Task: estimate the MS2 result for tetragonal PbCsI2Br in P4/mmm, tetragonal.
Answer: calculated smallest valence-to-conduction band gap at the same k-point 1.324 eV

Task: estimate the HSE06@PBE result for In2Ga2P3As in Pm.
Answer: calculated smallest valence-to-conduction band gap at the same k-point 1.362 eV

Q: What does DFT (PBE) give for trigonal BAlAsSb in P3m1, trigonal?
A: The c13 is 27.29 GPa, the c33 is 195.1 GPa, the c44 is 39.96 GPa, the Poisson's ratio (Hill) is 0.219, the Vickers hardness (empirical model) is 8.038 GPa and the polycrystalline longitudinal sound velocity is 5.655 km/s.

Task: estimate the Stillinger-Weber (force field) result for trigonal HgCdSeTe in P3m1, trigonal.
Answer: K_0 47 GPa

Task: estimate the DFT (LDA) result for trigonal Ga3InSe3S in P3m1, trigonal.
Answer: cell volume per atom 24 Å3/atom

Task: estimate the SevenNet-0 (machine-learned potential) result for orthorhombic Cd2SnSeTe2 in Imm2, orthorhombic.
Answer: min. optical phonon freq. at Γ (imag. as negative) 14.69 cm^-1

Task: estimate the DFT (PBE) result for CeRu2Si2 in I4/mmm (remark: without LO-TO splitting).
Answer: maximum zone-center phonon frequency (no LO-TO splitting) 385 cm^-1

Q: What does PET-OMAD-S (machine-learned potential) give for orthorhombic Li3AsO4 in Pmn2_1, orthorhombic (+1.5% biaxial strain in the (001) plane)?
A: The strain energy is 2.022 meV per atom and the mean in-plane stress σ_∥ (positive = tensile) is 1.981 GPa.

Task: estimate the SevenNet-l3i5+D3(BJ) (machine-learned potential) result for hexagonal InTe in P-6m2, hexagonal (on the lattice of InSe) (remark: without LO-TO splitting).
Answer: maximum zone-center phonon frequency (no LO-TO splitting) 226 cm^-1

Q: What does SevenNet-0 (machine-learned potential) give for tetragonal NiFe2Ru in P4/mmm, tetragonal?
A: The cell volume per atom is 12 Å3/atom.

In the lab, unstrained MoN (P63mc) shows a volume of 10.01 Å³/atom (diffraction).
Task: estimate the PET-OMAD-S (machine-learned potential) result for NiAs-type MoN in P6_3/mmc, hexagonal (-2% biaxial strain in the (0001) plane).
Answer: cell volume per atom 10 Å3/atom

In experiments on unstrained BN (P63/mmc), the volume is 9.04 Å³/atom (diffraction).
Task: estimate the GFN1-xTB (tight binding) result for hexagonal BN (-0.75% biaxial strain in the (0001) plane).
Answer: cell volume per atom 9 Å3/atom

Task: estimate the DFT (PBEsol) result for Si6C5Ge in Cm (-4.5% biaxial strain in the (010) plane).
Answer: density of states within about 0.4 eV of the Fermi energy 0.054 states/eV per atom and mean in-plane stress σ_∥ (positive = tensile) -19.63 GPa

Experimentally, TiBaO3 (P4mm) has a formation enthalpy of -1659.8 kJ/mol (298 K).
Task: estimate the DFT (PBEsol) result for rhombohedral TiBaO3 in R3m, rhombohedral.
Answer: enthalpy of formation -3.2 eV per atom

Task: estimate the SevenNet-l3i5 (machine-learned potential) result for tetragonal PbSnBa2O6 in I4/m, tetragonal.
Answer: enthalpy of formation -1.9 eV per atom

When Ni3Ti (P63/mmc) is measured, the volume is 11.67 Å³/atom (diffraction).
Task: estimate the DFT (LDA) result for L12 Ni3Ti.
Answer: cell volume per atom 11 Å3/atom

Q: What does DFT (PBEsol) give for tetragonal MoTiHf2N4 in P4mm, tetragonal (remark: doubtful: it includes the strain energy of another functional's geometry)?
A: The enthalpy of formation is -1.7 eV per atom.

Q: What does PBE0 give for trigonal Hf3SSe5 in P3m1, trigonal?
A: The calculated VBM–CBM gap is 1.6 eV.

Task: estimate the DFT (PBE) result for AuNiO2 in P63/mmc.
Answer: density of states within about 0.2 eV of the Fermi energy 0.490 states/eV per atom, spin polarization near the Fermi level 74.49 % and maximum site-projected spin moment 0.805 μB

Q: What does PET-MAD-S 1.6 (machine-learned potential) give for rhombohedral TiWCGe in R3m, rhombohedral?
A: The cell volume per atom is 13 Å3/atom.

Task: estimate the optB88-vdW result for WReTe4 in P-6m2.
Answer: density of states within about 0.2 eV of the Fermi energy 0.445 states/eV per atom

Task: estimate the DFT (PBEsol) result for orthorhombic MoHf3N4 in Cmmm, orthorhombic.
Answer: density of states within about 0.2 eV of the Fermi energy 0.278 states/eV per atom, G_Hill 172.9 GPa, Young's modulus E in the Hill approximation 434.0 GPa, Poisson's ratio (Hill) 0.255, polycrystalline longitudinal sound velocity 6.377 km/s and aggregate shear-wave velocity V_S 3.658 km/s

Q: What does DFT (r2SCAN) give for orthorhombic PdPtSi2 in Pmc2_1, orthorhombic (+2% uniaxial strain along [001], other dimensions held)?
A: The average distance from each atom to its closest neighbor is 2.438 Å, the shortest center-to-vertex distance in the Pd coordination polyhedron is 2.450 Å and the largest Pd–ligand distance in the first coordination shell is 2.936 Å.

Q: What does PBE+D3(BJ) give for Cd4Te3Se in P-43m (+3% biaxial strain in the (111) plane, other dimensions held)?
A: The calculated VBM–CBM gap is 0.4 eV.